Crystal & Symmetry & Method & Volume [Å³/atom] & lab value \\
\hline
altaite (lead(II) telluride) & - & GFN1-xTB (tight binding) & 30.2 & volume 29.18 Å³/atom (diffraction) \\
CsAuCuTe2 & #67 & PBEsol & 31.2 & - \\